First-principles data

When Cs2CdSn3Se8 (P2_12_12_1) is calculated with GGA-PBEsol, the ΔHf is -0.63 eV/atom. When LuIr2 (Fd-3m) is calculated with PET-OMat (a learned potential that was trained on PBE), at its own relaxed structure and not DFT's, the ΔHf is -0.83 eV/atom. We ran PET-OMat (a learned potential that was trained on PBE), at its own relaxed structure and not DFT's on Cu3Au-type PtCu3 and found that its ΔHf is -0.14 eV/atom. In the lab, PtCu3 (Pm-3m) shows a formation enthalpy of -0.1119 eV/atom (powder, direct synthesis calorimetry). We ran PBE0 on alpha-Bi2Mo3O12 and found that its ΔHf is -1.73 eV/atom. When 1T-PdTe2 is calculated with rev-vdW-DF2, the ΔHf is -0.34 eV/atom. Experimentally, it has a formation enthalpy of -75.75 kJ/mol (298.15 K, solution calorimetry). We ran B3LYP on Ca2CuO3 (Immm) and found that its ΔHf is -2.41 eV/atom. When MgTe2O5 (Pbcn) is calculated with r2SCAN0, the ΔHf is -1.56 eV/atom. We ran r2SCAN+D3 on Au2HfAl (Fm-3m) and found that its ΔHf is -0.53 eV/atom. We ran GGA-PBEsol on B19 TiPt (Pmma) and found that its ΔHf is -0.94 eV/atom. When bismuthinite (Bi2S3) (Pnma) is calculated with revPBE+D3, the ΔHf is -0.49 eV/atom. In experiments on it, the formation enthalpy is -143 kJ/mol. When β-BeI2 is calculated with r2SCAN+D4, the ΔHf is -0.67 eV/atom. In experiments on BeI2 (phase not stated), the formation enthalpy is -192.5 kJ/mol (298.15 K). When Th2S3 (Pnma) is calculated with r2SCAN+rVV10, the ΔHf is -2.25 eV/atom. Measurements on it find a formation enthalpy of -258.6 kcal/mol, or -2.243 eV/atom (298 K, solution calorimetry). We ran HSEsol on α-SbO2 and found that its ΔHf is -1.43 eV/atom. In experiments on SbO2 (Pna21), the formation enthalpy is -453.6 kJ/mol (298 K, Kubaschewski thermochemical tables). We ran r2SCAN+rVV10 on inverse Heusler Fe2CoGa and found that its ΔHf is -0.13 eV/atom. We ran BEEF-vdW on chalcopyrite CuGaTe2 and found that its ΔHf is -0.28 eV/atom. Experimentally, it has a formation enthalpy of -168.2 kJ/mol. We ran r²SCAN on cubic BaF2 (Fm-3m) and found that its ΔHf is -4.18 eV/atom. In the lab, it shows a formation enthalpy of -1207.1 kJ/mol (298 K).